DFT results

crystal  symmetry  expt.  functional  calculated bandgap energy [eV]
MoS$_2$Se$_2$W  P$\bar{6}$m2  MoS2Se2W (alloy, P63/mmc): optical gap 1.74 eV (nanostructure, UV-Vis absorbance)  rev-vdW-DF2  0.6